Benchmark for Hg6Sb5Br7 (Pa-3)

Volume: calculated: r2SCAN+rVV10 30.9 Å³/atom | measured: 30.36 Å³/atom (diffraction)